Formula; Space group; System; Theory; Remark; Result; experimental value
tetragonal Ir-Pt-Al compound IrPt4Al5; P4/m; -; DFT (PBEsol); -; E_f -0.93 eV/atom; -
hcp iridium; P63/mmc; +3.6% equibiaxial strain in (11-20); MEAM (force field); -; lowest zone-centre optic mode frequency (negative when imaginary) 128.1 cm^-1; -
tetragonal V-Sn compound V2Sn; I4/mmm; pressurized to 9 GPa; PBEsol+DMFT; -; "largest persistent d-electron local moment in the paramagnet 0.207 μB; maximum equal-time d-shell moment 1.902 μB; quasiparticle mass enhancement factor m*/m_b 1.320"; -
monoclinic VOCl2Br; C2/m; -; DD-RSH-CAM; -; calculated band-gap energy 2.24 eV; -
AgBC4PN3; R3m; -; r2SCAN meta-GGA; -; static relative permittivity 3.3; -
antiferroelectric potassium cyanide; -; +2.25% [001]/[100] shear strain; r2SCAN meta-GGA; without LO-TO splitting; ω_max(Γ) 2143 cm^-1; -
C54 titanium disilicide; -; +1% equibiaxial strain in (010); DFT (PBEsol); -; "λ 0.277; electronic MFP λ_e (T = 300 K) 11.80 nm"; -
tetragonal Na2MgSiSe4; I-42m; -; HSE06 hybrid DFT; -; calculated band-gap energy 2.45 eV; -
InGa2AlAs4; P3m1; -; DFT-LDA; -; lowest zone-centre optic mode frequency (negative when imaginary) 40.96 cm^-1; -
trigonal calcium cobalt arsenide (CaCo2As2); P-3m1; -; HSE06 hybrid DFT; without LO-TO splitting; ω_max(Γ) 295 cm^-1; -
monoclinic Sc-Pd-Pt-Zn compound Sc4Pd3PtZn2; Cm; -; r2SCAN meta-GGA; -; atomic volume 18.0 A^3/atom; -
tetragonal Mg-Hf-Au compound MgHf2Au3; P4/mmm; pressurized to 7.5 GPa; HSE06 hybrid DFT; -; atomic volume 17.8 A^3/atom; -
Zn3Ga5; R-3m; -; DFT (PBEsol); -; bulk modulus 67 GPa; -
CdI2-type platinum dioxide; -; -; DD-PBE0; -; calculated band-gap energy 2.72 eV; PtO2 (P-3m1): band gap = 1.3 eV (film, optical)
trigonal Ga3BP3Sb; P3m1; -; r2SCAN meta-GGA; -; lowest zone-centre optic mode frequency (negative when imaginary) 45.69 cm^-1; -
tetragonal yttrium scandium vanadium oxide (YScV2O8); I-4; -; LDA+U; -; energy of mixing ΔE_mix (reference states: ScVO4 and YVO4, both in space group I41/a) 12.61 meV per atom; -